DFT results

With PBEsol, we obtain for GeMgP₂ (Pna2₁, no. 33) a volume of 22.0 Å^3/atom.
Calculations on AgCuGeO₃ (Pmm2, no. 25) with MACE-MPA-0 (machine-learned potential) yield a volume of 13.4 Å^3/atom.
With PBEsol, we obtain for costibite CoSSb a volume of 16.5 Å^3/atom. Experimentally, CoSSb (Pmn21) has a volume of 17.15 Å³/atom (diffraction).
With PBE, we obtain for O₅TiW (I4mm, no. 107) a volume of 17.8 Å^3/atom.
With r²SCAN, we obtain for Al2AsSb (R3m) (-0.75% biaxial strain in the (0001) plane) a volume of 25.8 Å^3/atom.
With PBEsol, we obtain for VPtNi (Pmmm) (+3% biaxial strain in the (001) plane) a volume of 13.2 Å^3/atom.
Calculations on pilsenite (Bi₄Te₃) (-1.5% biaxial strain in the (0001) plane) with GFN1-xTB (tight binding) yield a volume of 31.1 Å^3/atom. In experiments on unstrained Bi4Te3 (R-3m), the volume is 34.22 Å³/atom (diffraction).
Calculations on CdTe₄Zn₃ (P3m1, no. 156) (+2.4% biaxial strain in the (0001) plane) with CHGNet 0.3.0 (machine-learned potential) yield a volume of 31.7 Å^3/atom.